ordered MoSe₁.₅Te₀.₅ in P3m1, trigonal was studied in PBE, where its calculated E_g (direct) equals 1.115 eV. Experiment gives MoSe1.5Te0.5 (alloy, P63/mmc) an optical gap of 1.42 eV (1 layer, photoluminescence peak).
4H-SiC was studied in HSE06, where its calculated E_g (direct) equals 4.522 eV. Experimentally, SiC (3C, F-43m) has a smallest direct gap of 6.0 eV (298 K).